DFT results

Ba<sub>2</sub>TaRuO<sub>6</sub> [P4/mmm] was studied in DFT-PBEsol, where its magnetic moment per atom equals 0.1 μ_B/atom.

PdNi<sub>2</sub> [P-3m1] (under uniaxial strain of +2% in the [0001] direction) was studied in DFT-PBEsol (remark: doubtful: the run may have ended in a false, metastable or unconverged electronic or spin state), where its density of states N(E) averaged over approximately E<sub>F</sub> ± 0.2 eV equals 1.238 states/eV per atom, its average v<sub>F</sub> equals 2.721 10⁵ m/s, its largest local spin magnetic moment μ<sub>spin</sub> equals 0.000 Bohr magnetons, its strain energy equals 9.651 meV/atom and its uniaxial stress (tension positive) equals 35.78 GPa.

Within PW91, AlB<sub>2</sub>N<sub>2</sub>P [P3m1] (remark: doubtful: it includes the strain energy of another functional's geometry) is found to have an enthalpy of formation of -0.8 eV/atom.

A15 V3Si [Pm-3n] was studied in DFT-PBEsol, where its enthalpy of formation equals -0.5 eV/atom. As measured, it has a formation enthalpy of -163 kJ/mol (give or take 0.018, at 298.15 K, by fluorine combustion calorimetry).

Ba<sub>2</sub>CrSi<sub>2</sub>O<sub>8</sub> [P4bm] was studied in PBE+U (remark: doubtful: the gap is so narrow that the bands may be crossed or inverted), where its computed bandgap equals 0.0 eV.

Within PET-MAD-S 1.6+D3(BJ) (machine-learned potential), HfZrS4 [C2/m] is found to have an average volume per atom of 23 Å³/atom.

SrTaNb<sub>2</sub>O<sub>6</sub> [Amm2] (-3% (100) biaxial strain) was studied in DFT (LDA), where its density of states N(E) averaged over approximately E<sub>F</sub> ± 0.2 eV equals 0.415 states/eV per atom, its strain energy equals 26.38 meV/atom and its mean biaxial stress (tension positive) equals -11.73 GPa.

Within DFT-PBEsol, ordered SrTi<sub>0.5</sub>Zr<sub>0.5</sub>O<sub>3</sub> [P4/mmm] is found to have a crystallographic density D<sub>x</sub> of 5.228 g cm⁻³, an average nearest-neighbor distance ⟨d<sub>NN</sub>⟩ of 2.134 angstrom, a cell length a of 4.036 angstrom, a c of 8.002 angstrom and a mean distance d<sub>avg</sub> of the 6 nearest atoms from the Ti site of 1.981 angstrom.

Within DFT-PBE, ordered PbSe<sub>0.75</sub>Te<sub>0.25</sub> [R-3m] is found to have an average volume per atom of 31 Å³/atom.

ordered Cd<sub>0.6</sub>Hg<sub>0.4</sub>Te [R3m] was studied in MACE-MPA-0 (machine-learned potential), where its softest optical mode frequency at q = 0 (negative if unstable) equals 17.67 cm-1.

Within DFT-HSE06, rutile MnF2 [P42/mnm] is found to have a computed E<sub>g</sub> (direct) of 4.876 eV and a largest local spin magnetic moment μ<sub>spin</sub> of 4.239 Bohr magnetons. In the lab, it shows a band gap of 9.0 eV (rutile) and an ordered moment of 5 μB (rutile, for Mn).

ordered W<sub>0.75</sub>Mo<sub>0.25</sub>S<sub>2</sub> [P-6m2] (under uniaxial strain of +2.4% in the [0001] direction) was studied in PET-OMAD-S+D3(BJ) (machine-learned potential), where its average volume per atom equals 17 Å³/atom.